First-principles data

CuV2O6 [P-1] by r²SCAN (remark: without LO-TO splitting) => highest zone-center phonon frequency 960 cm-1
Mn2GeS4 [I-42m] by r²SCAN (remark: doubtful: it relaxed to a cell whose proportions differ from the given one's by over 8%) => lowest optical phonon at the zone centre (negative if imaginary) 89.34 cm⁻¹
Sr2SiSe5 [Cm] by GGA-PBEsol => hole mass (harmonic mean over directions) 0.478 m_e
Sr2SnI6 [C2/m] by rVV10 => lowest optical phonon at the zone centre (negative if imaginary) 18.29 cm⁻¹
TiNb3B4 [Pmm2] by GGA-PBEsol (remark: without LO-TO splitting) => highest zone-center phonon frequency 673 cm-1
cubic SrF2 [Fm-3m], started as fluorite by r²SCAN => lattice constant a 5.791 Å, density 4.297 g/cm³, mean distance to the nearest neighbour 2.507 Å, shortest distance from Sr to another atom 2.507 Å; vs experiment: a = 5.78 Å, density = 4.24 g/cm³ (293 K)
Ag2HgSiSe4 [I-42m] by r²SCAN => volume 25.9 Å³/atom
P [Amm2], -1% biaxial strain in the (001) plane by r²SCAN+D3(BJ) => volume 20.8 Å³/atom; vs experiment: unstrained P (Cmce): volume = 19.03 Å³/atom (293 K, diffraction)
Ti4GaGe [P-6m2], on the lattice of Ti4GaSn by GGA-PBEsol => lowest optical phonon at the zone centre (negative if imaginary) 109.6 cm⁻¹
GaAl3AsSb3 [R3m], +3% uniaxial strain along [1-100], other dimensions held by GGA-PBEsol => lowest optical phonon at the zone centre (negative if imaginary) 39.83 cm⁻¹
VWGe [P-62m] by r²SCAN => density of states within about 0.2 eV of the Fermi level 0.513 states/eV per atom
Ga2Al2AsSb3 [P3m1], +2% biaxial strain in the (11-20) plane by r²SCAN => lattice constant a 4.314 Å, lattice constant c 14.35 Å, density 4.618 g/cm³, mean distance to the nearest neighbour 2.607 Å, shortest distance from Al to its first shell of neighbours 2.651 Å, longest distance from Al to its first shell of neighbours 2.720 Å